CaMn3O6 (P21/c): calculated and measured properties

Volume. Calculations give 10.9 Å³/atom with r2SCAN+U. In the lab it is 10.85 Å³/atom (diffraction).